First-principles data

formula	symmetry	system	theory	remark	result	experiment
B4Ta2Zr	Immm	-	r²SCAN	-	E_form -0.94 eV atom⁻¹	-
InNTi2 MAX phase	-	Cl interstitial (Cl_i)	r²SCAN	with the framework broken	interstitial chlorine binding energy -3.17 eV	-
Pr2Zn	I4/mmm	-	r²SCAN	-	bulk elastic modulus 43 GPa	-
Ag2MgS4Si	Pc	-	r²SCAN	-	bulk elastic modulus 61 GPa	-
AsNi4Y	Cmmm	-	r²SCAN	-	E_form -0.49 eV atom⁻¹	-
AsO3Sc	R3m	-	G0W0 from r2SCAN, before the exciton	-	computed fundamental gap from G0W0 without electron–hole interaction 6.41 eV	-
Ba2Li2Se3	R-3m	-	an optimally tuned hybrid (PBE-based)	-	tuned short-range exact-exchange mixing parameter 38.2 %; quadratic spread of the Wannier function used to tune the functional 2.89 Å²	-
BaO9Sn3Sr2	C2	-	r²SCAN	-	average volume per atom 13.6 Å^3/atom	-
Ag8InZn4	C2/m	-	r²SCAN	-	average volume per atom 16.7 Å^3/atom	-
Al24O48PSe3Sr16	F-43m	-	r²SCAN	-	E_form -3.20 eV atom⁻¹	-
lithium selenoindate	Pna2_1	-	G0W0 from r2SCAN	-	computed fundamental band gap from G₀W₀ 3.13 eV	band gap 2.86 eV (orthorhombic, direct)
NaCo2B2	I4/mmm	-	r²SCAN	-	shear modulus 48 GPa; elastic modulus (E) 116 GPa	-
InGa3O6	Cm	-	B3LYP	-	computed smallest direct gap 3.69 eV; computed Eg^SOC 3.50 eV; density ρ 5.72 g/cc; E_hull (compound itself excluded from the hull) 93 meV atom⁻¹	In0.5Ga1.5O3 (alloy, monoclinic beta-Ga2O3 type (dominant), C2/m): band gap 4.55 eV (film)
B12Ti (110)	Fm-3m	-	r2SCAN+rVV10	perhaps lowered by a distortion	specific surface energy 2.98 J/m²	-
Mo2Ni3Si (11-22)	P6_3/mmc	-	r²SCAN	-	work function 4.51 eV	-
H4MgSr	Cmc2_1	-	r²SCAN	-	bulk elastic modulus 41 GPa	-
3C-carborundum	F-43m	B atom occupying a Si lattice site (B_Si)	the study of a defect (r2SCAN, against HSE06's band edges)	-	dopant formation energy at mid-gap 1.92 eV	-
As3CuGe2 (001)	Cc	-	r²SCAN	on the CuGe2 side of (001), next to Ge	activation barrier Ea for H2O(ads) dissociation calculated with the r2SCAN functional 0.79 eV; dissociative adsorption barrier of gas-phase H2O (r2SCAN) 0.47 eV; dissociative chemisorption energy of H2O with fragments on neighbouring sites at the r²SCAN level -0.86 eV; energy of the H2O dissociation transition state with the r2SCAN functional 0.468 eV	-
beta-ZnP2	P21/c	-	the study of doping limits (r2SCAN, against HSE06's band edges)	-	n-type doping limit below the conduction band minimum -0.46 eV; p-type Fermi-level pinning energy above the valence-band maximum -0.90 eV	-
BIN2Sr2	P2_1/m	-	an estimate of Ce³⁺'s light (r2SCAN+U ΔSCF and a learned potential's force constants, scaled to measurement)	-	estimated Eem (Ce³⁺, 5d→4f) 2.20 eV	-
calcite-type indium(III) borate	R-3c	-	r²SCAN	-	E_form -2.29 eV atom⁻¹	-
C4Nb5Zr	C2/m	Si interstitial (Si_i)	r²SCAN	-	interstitial silicon binding energy -1.11 eV; change in cell volume induced by one extra silicon atom 15.7 Å^3; total magnetic moment of the cell with one extra Si atom relative to the pristine cell 0.00 Bohr magnetons	-
Ir2LaZn2	P4/mmm	-	r²SCAN	-	density ρ 11.48 g/cc; E_hull (compound itself excluded from the hull) 40 meV atom⁻¹; crystal binding energy relative to isolated atoms 4.80 eV atom⁻¹; DOS at EF 0.46 per eV per atom	-
CaFe2O4-type strontium indium oxide	-	-	HSE06	-	average volume per atom 13.2 Å^3/atom	volume 13.10 Å³/atom (diffraction)
Rb2GeSe3	C2/m	(20-1) surface	r2SCAN+rVV10	-	specific surface energy 0.26 J/m²	-
SnSr	Cmcm	-	r²SCAN	-	bulk elastic modulus 36 GPa	-
AgEuMg2	Cmcm	-	r²SCAN	-	bulk elastic modulus 38 GPa	-
La2O6PdZn	P2_1/c	-	HSE06 with spin-orbit coupling where it matters, at 300 K	-	HSE06 electron DOS mass 2.00 mₑ	-
Ni2TbTh	Amm2	-	r²SCAN	4f moments left out	magnetization M 0.00 Bohr magnetons per atom	-
AlDy2Ga2	Immm	-	r²SCAN	-	E_form -0.66 eV atom⁻¹	-
Au2S2Sb	C2/m	-	G0W0 from r2SCAN (with r2SCAN's spin-orbit coupling added)	-	computed G0W0+SOC direct band gap 1.78 eV; computed Eg,dir − Eg (G0W0+SOC) 0.54 eV	-
nickelous carbonate	R-3c	-	r²SCAN	-	density ρ 4.42 g/cc; E_hull (compound itself excluded from the hull) -123 meV atom⁻¹; crystal binding energy relative to isolated atoms 5.57 eV atom⁻¹	density 4.39 g/cm³ (calcite type)